Computed values

Compound, Space group, System, Method, Volume [Å³/atom], observed
orthorhombic Li₂TaNbO₆, "Amm2, orthorhombic", -, DFT (PBEsol), 14, -
monoclinic SnTiMoTe₆, "Cm, monoclinic", -, rev-vdW-DF2, 27, -
hexagonal MoP, "P-6m2, hexagonal", -2.4% biaxial strain parallel to (0001), optB88-vdW, 14, unstrained MoP (P-6m2): volume = 14.35 Å³/atom (diffraction)
tetragonal Cu₂ZnPbS₄, "I-4, tetragonal", -, PET-OMAD-S (machine-learned potential), 20, -
monoclinic In₄GaAlP₆, "Cm, monoclinic", uniaxial strain ε = +3% along [100], PET-MAD-S 1.6 (machine-learned potential), 24, -
KNaO8I2, R-3m, -, DFT (PBEsol), 17, -
tetragonal Au₂In₅, "I4/mmm, tetragonal", under an applied pressure of 8 GPa, r2SCAN meta-GGA, 21, -
cubic GeTe, "Fm-3m, cubic", -, PW91, 27, volume = 27.27 Å³/atom (diffraction)